- hexagonal indium copper aluminum oxide (InCuAl2O4) (space group P-6m2): LAK (remark: doubtful: so small a gap may close between the k-points) calculated band gap 0.1 eV
- MoSSe (space group P-3m1): GFN1-xTB (tight binding) (remark: doubtful: it relaxed to a cell whose proportions differ from the given one's by over 8%) calculated band gap 1.0 eV [measured: MoSSe (P3m1): band gap 1.96 eV (film, 1 layer, 13 K, scanning tunnelling spectroscopy)]
- Ta4NiAl11 (space group C222), +1% biaxial strain in the (001) plane: PBE calculated band gap 0.0 eV
- zeta phase FeZn13, biaxially strained by +2% in the (001) plane, cell otherwise fixed: PBE calculated band gap 0.0 eV
- monoclinic Ti8Si5Ge3 (space group Pm), uniaxially strained by +3% along [010]: LAK calculated band gap 0.0 eV
- tetragonal lead hafnium titanium oxide (Pb2HfTiO6) (space group P4mm), +1.5% (100) biaxial strain: r2SCANh calculated band gap 3.4 eV
- rhombohedral Ge3Si3N8 (space group R3), -2.4% (0001) biaxial strain: HSE06@PBE calculated band gap 4.6 eV
- monoclinic copper lead oxide (Cu2PbO2) (space group C2/c), -2.25% (010) biaxial strain: SCAN calculated band gap 0.7 eV [measured: unstrained Cu2PbO2 (C2/c): band gap 1.7 eV (powder, optical measurement)]
- B2 CoAl, uniaxially strained by +1.5% along [001]: r2SCAN calculated band gap 0.0 eV [measured: unstrained CoAl (Pm-3m): band gap 0 eV (metallic, no gap)]
- Co3O4 (space group Fd-3m): LDA (remark: doubtful: the gap is so narrow that the bands may be crossed or inverted) calculated band gap 0.0 eV
- rhombohedral LaGaO3 (space group R-3c), +1.2% (0001) biaxial strain: WC calculated band gap 3.0 eV [measured: unstrained LaGaO3 (orthorhombic perovskite, Pnma): band gap 4.4 eV]
- orthorhombic SnGeSi4 (space group Imm2): PBE0 calculated band gap 1.5 eV
- tetragonal strontium lead zirconium oxide (SrPbZr2O6) (space group I-42m): PBEsol calculated band gap 3.3 eV
- monoclinic cadmium hafnium oxide (CdHfO3) (space group Cm): r2SCAN calculated band gap 2.6 eV
- polar orthorhombic HfO2 (space group Pca2_1), -0.75% (001) biaxial strain: HSE06 calculated band gap 6.0 eV [measured: unstrained HfO2 (monoclinic, P21/c): band gap 5.8 eV]
- orthorhombic sodium lithium sulfide (Na5LiS6) (space group Amm2), biaxially strained by -2.25% in the (001) plane, cell otherwise fixed: HSE06@PBE calculated band gap 1.6 eV
- ScBiFe2O6 (space group R3): HSE06 calculated band gap 3.0 eV
- wurtzite AlN (space group P6_3mc): GW (G0W0 from PBE) calculated band gap 5.5 eV [measured: band gap 6.02 eV (wurtzite, 298 K)]
- Bi2O2Se (space group I4/mmm): PW91 calculated band gap 0.3 eV
- Ba2AlTaO6 (space group P4/mmm): RPBE calculated band gap 0.9 eV
- In2GaAlO6 (space group Cm): HSE06+D4 calculated band gap 3.0 eV
- tetragonal potassium yttrium titanium oxide (KYTi2O6) (space group P4/mmm), cell parameters taken from KYHf2O6: WC calculated band gap 1.4 eV
- defect chalcopyrite CdGa2Te4: PBEsol calculated band gap 1.1 eV
- monoclinic intermetallic FeCo5 (space group Cm), sheared by +3.6% between the [001] and [010] axes: PBEsol calculated band gap 0.0 eV
- γ-TiCu (space group P4/nmm), -3% uniaxial strain along [001], other dimensions held: PBE calculated band gap 0.0 eV
- trigonal W2Se3Te (space group P3m1), -1% (0001) biaxial strain: HSE06@PBE calculated band gap 1.2 eV
- monoclinic tin zinc oxide (SnZnO2) (space group Pm), P = 2 GPa: PBE+D3(BJ) (remark: doubtful) calculated band gap 0.0 eV
- orthorhombic Pb4Mn4PAs3 (space group Pmm2): r2SCAN calculated band gap 0.0 eV
- tetragonal intermetallic AgIn2 (space group I4/mcm), cell parameters taken from NiIn2: PBEsol calculated band gap 0.0 eV [measured: unstrained AgIn2 (C16, I4/mcm): band gap 0 eV (a metal, no gap)]
- orthorhombic Tl2TaNbS5O (space group Pmmm): PBE calculated band gap 0.0 eV
- ScAlN2 (space group P4/mmm): PBEsol0 calculated band gap 2.4 eV
- tetragonal PbTiO3 (space group P4mm): GW (G0W0 from PBE) calculated band gap 3.5 eV